First-principles data

When calcite-type FeCO3 is calculated with HSEsol, the calculated band gap is 3.47 eV. When Cd4As2Br3 [Pa-3] is calculated with PBE0, the calculated band gap is 2.47 eV. We ran PBE+D3 on c-In2O3 and found that its calculated band gap is 1.03 eV. Experimentally, In2O3 (Ia-3) has a band gap of 2.7 eV (cubic bixbyite, single crystal, photoemission). We ran DD-r²SCANH with spin-orbit coupling on tetragonal CsPb2Br5 (structure relaxed with r2SCAN+rVV10) and found that its calculated band gap is 4.06 eV. In experiments on CsPb2Br5 (I4/mcm), the optical gap is 3.54 eV (tetragonal layered, powder, solid-state electronic absorption). We ran LC-ωPBE on Tl2Te3 [Cc] (on the r2SCAN+rVV10 structure) and found that its calculated band gap is 4.33 eV. In the lab, Tl2Te3 (C2/c) shows a band gap of 0.7 eV (single crystal, conductivity and Hall effect). When K3Cr2P3S12 [P2_1/c] is calculated with PBE0 (remark: it relaxed far from the starting structure), the calculated band gap is 3.84 eV. We ran LC-ωPBE on alpha-CuN3 (structure relaxed at the r²SCAN level) and found that its calculated band gap is 6.94 eV. In the lab, CuN3 (I41/a) shows a band gap of 4.17 eV. We ran G0W0 from r²SCAN on β-K2SO4-type Ba2SiO4 (structure relaxed at the r²SCAN level) and found that its calculated band gap is 7.47 eV. We ran an optimally tuned hybrid with spin-orbit coupling on RbPb2Cl5 [P2_1/c] (structure relaxed with r2SCAN+rVV10) and found that its calculated band gap is 5.15 eV. Measurements on RbPb2Cl5 (P21/c) find a band gap of 4.83 eV (monoclinic). We ran r²SCAN0 on Fe3Al2Si4 [Cmcm] and found that its calculated band gap is 0.00 eV. We ran TASK on NdTe2 [P4/nmm] (structure relaxed with r2SCAN+rVV10) (remark: 4f levels left out) and found that its calculated band gap is 0.00 eV. In experiments on NdTe2 (P4/nmm), the band gap is 0.48 eV. When Th2Se5 [Pbcn] (on the r2SCAN structure) is calculated with B3LYP, the calculated band gap is 1.74 eV.